First-principles data

compound, symmetry, system, experimental value, functional, remark, result
2H-NbS2, P63/mmc, -, "a = 3.33, c = 11.95 Å (X-ray diffraction)", r2SCAN+D3(BJ), -, lattice constant a 3.333 Å; lattice constant c 11.95 Å
NiAs-type PtSn, P6₃/mmc, "substitutional Ir impurity at the Pt site (Ir_Pt), 1-in-16 replacement", -, AM05, doubtful: it includes the strain energy of another functional's geometry, substitution energy 0.63 eV
CsSnBi, P63mc, "(10-10) surface, 4.0 Å film", -, HSE03, -, calculated smallest direct gap 0.621 eV
Fe₆ZrGe₄ (0001) surface, R-3m, d_slab = 13.1 Å, -, PBEsol, not the ground state, work function 4.99 eV
Hf₂ZrZnP, Cmc2₁, -, -, PET-OMAD-S (machine-learned potential), -, volume 18.9 Å³ per atom
MgHfZn, -, "(100) slab, roughly 8 Å in thickness, outermost Mg sites occupied by Ca", -, HSE12s, -, calculated band gap 0.00 eV
RbSc₅Te₂Se₆, Cm, -, -, HSE06, doubtful: it includes the strain energy of another functional's geometry, energy of mixing from RbSc5Te8 and RbSc5Se8 in the C2/m structure 14.86 meV/atom
LiH₂OCl, Pmma, "substitutional F impurity at the O site (F_O), 1-in-8 replacement", -, r2SCAN+rVV10, doubtful: the cell's symmetry or starting geometry may have kept it from a lower structure, substitution energy 4.79 eV
Heusler ScCu2Ga, Fm-3m, "Lu substituting for Sc, 1 in 8", -, r2SCAN, -, lattice constant a 6.150 Å; mean distance from the doped site to its 8 nearest neighbours 2.718 Å; change in volume per atom 0.947 %
Ga₂SiSe, I-42d, -, -, optPBE-vdW, -, electron effective mass 0.07 electron masses
Cu3Au-type TiIr₃, -, "substitutional Zr impurity at the Ti site (Zr_Ti), 1-in-8 replacement", -, HSE06, -, density of states within about 0.4 eV of the Fermi level 0.537 states/eV per atom
Au4Li2Pd, Immm, -, -, r2SCAN, -, transverse speed of sound in a polycrystal 1.530 km/s; elastic Debye temperature 203.9 K
CaAuP, P63/mmc, -, -, r2SCAN-L, -, calculated gap between filled and empty levels 0.000 eV
ScZr₂Al, P4/mmm, "neutral interstitial N atom (Nᵢ), vs. pure elements, 32 atoms/cell", -, r2SCAN, -, formation energy -3.81 eV
WMo₂Al, P4₂/mmc, "neutral Mo on the Al site (Mo_Al), periodic cell with 32 atoms", -, HSEsol, -, density of states within about 0.4 eV of the Fermi level 0.406 states/eV per atom
In₄P₃Sb, P1, "neutral Sb on the P site (Sb_P) (site 1 of 3), vs. pure elements, 32 atoms/cell", -, LDA, doubtful: it includes the strain energy of another functional's geometry, formation energy 0.05 eV